We ran BLYP on La3S4 (I-43d) and found that its mean atomic volume is 25.5 Å³/atom. Experimentally, it has a volume of 23.76 Å³/atom (diffraction). When orthorhombic CsPbBr3 (Pnma) is calculated with r2SCANh, the ΔEf is -1.52 eV/atom.